compound, space group, system, method, remark, result, measured
Ti3Cu4Al2, P-3m1, "(11-20) surface, 6.4 Å film", hybrid DFT (HSE06), -, work function φ 4.20 eV, -
InTeS, Cmcm, -, DFT (r2SCAN), -, calculated bandgap 0.00 eV, -
Ni₂Sn, P6₃/mmc, "Al_Ni (11-fold site), 1-in-24 replacement", DFT (r2SCAN), -, substitution energy 0.89 eV, -
ErSeI, Pmmn, "2D slab, 2 ML", HSE06+D3(BJ), not the ground state, highest spin moment of any atom 2.998 μ_B, -
Co₄Ni₃(110) slab, Immm, 10.0 Å thick film, DFT (PBEsol), -, average DOS within approximately ±0.2 eV of the Fermi level 1.116 states/eV per atom; spin polarisation in the vicinity of the Fermi level -72.20 %; highest spin moment of any atom 1.800 μ_B, -
Sc2Co2Zn, -, "(100) film, about 10 Å thick (on the ordered crystal's own axes)", DFT (PBEsol), -, work function φ 3.92 eV, -
Ba₃ZrRu₂O₉, P6₃/mmc, -, DFT (r2SCAN), -, unit-cell parameter a 5.801 Å; cell parameter along the c axis 14.30 Å, "a = 5.783, c = 14.251 Å (diffraction)"
SnGe₅Si₂, P3m1, "Ga_Si (site 4 of 4), 1-in-12 replacement", DFT (PBEsol), -, average DOS within approximately ±0.4 eV of the Fermi level 0.101 states/eV per atom, -
LaSO, Cmce, "Cl substituting for S, 8.33% Cl", vdW-DF-cx, "doubtful: the moment doesn't fit the electron count, so bands are partly filled on this k-mesh", calculated widest band gap in the vicinity of the Fermi level 1.425 eV; calculated energy separation between the highest filled and lowest empty states 0.000 eV, "LaSO (Cmce): optical gap 2.56 eV (the onset of absorption within the sulphur pairs, at an unstated temperature, by diffuse reflectance, on a powder)"
IGZO, R3m, "Na_In, 1-in-7 replacement", DFT (LDA), doubtful: it includes the strain energy of another functional's geometry, substitution energy 4.00 eV, -
Li₂EuGeS₄(100) slab, I4̄2m, 13.0 Å thick film, HISS, doubtful: it includes the strain energy of another functional's geometry, surface energy σ 0.46 J/m2, -
YbPt₃, Pm3̄m, -, hybrid DFT (HSE06), -, atomic volume 17.0 Å³/atom, volume 16.67 Å³/atom (diffraction)